When bulk SnS (orthorhombic, Pnma) is measured, the smallest direct gap is 1.3 eV. Within MS0, the (100) surface of SnS (tin monosulfide) (I4/m) (16.6 Å thick) is found to have a theoretical lowest direct bandgap of 1.799 eV.
In the lab, In0.5Ga0.5N (alloy, wurtzite, P63mc) shows a band gap of 1.75 eV (film, 295 K, optical absorption). The (010) surface of InGaN2 (Pmc21) (11.6 Å film) was studied in DFT (PBEsol), where its theoretical lowest direct bandgap equals 0.523 eV.
Within HSE06 hybrid DFT, a (100)-cut slab of CaMgSb2 (t_film ≈ 9 Å, surface ∥ parent {100}_tet, Cd replacing the outermost Mg) is found to have a theoretical lowest direct bandgap of 0.519 eV.
Within HSE06 hybrid DFT, the (11-20) surface of K5LiSb2 (R-3m) (11.9 Å film) is found to have a theoretical lowest direct bandgap of 0.763 eV.